DFT results

## cubic barium fluoride
DFT-PBE results
remark: doubtful
lattice constant a: 6.283 Å
experiment: a = 6.19 Å

## nickel monosilicide (NiSi) [#59]
DFT-PBE results
formation energy: -0.46 eV per atom
experiment: NiSi (Pnma): formation enthalpy -86.3 kJ/mol

## KLiHI [P4mm], -1.5% biaxial strain in the (100) plane
HSE06@PBE results
calculated smallest direct gap: 4.749 eV

## SnSi7C8 [R3m]
PET-OMAD-S+D3(BJ) (machine-learned potential) results
remark: without LO-TO splitting
highest zone-center phonon: 919 cm⁻¹

## CoIr [P63/mmc]
DFT-PBE results
remark: not the ground state
magnetic moment: 0.84 μB per atom

## LaTaO4 [P-4m2]
SCAN results
calculated smallest direct gap: 2.894 eV

## GeBiSbTe₄, isolated sheet
HSE06@PBE results
calculated smallest direct gap: 1.306 eV

## Ba₂TiSnO₆ [#123], under uniaxial strain of -1.2% in the [001] direction
DFT-r2SCAN results
volume: 13.4 Å³ per atom